Ca3Ge2As4 (P21/c): theory against experiment

Volume: expt.: 24.41 Å³/atom (diffraction) | calculated: r2SCAN+rVV10 24.27 Å³/atom; r2SCAN 24.61 Å³/atom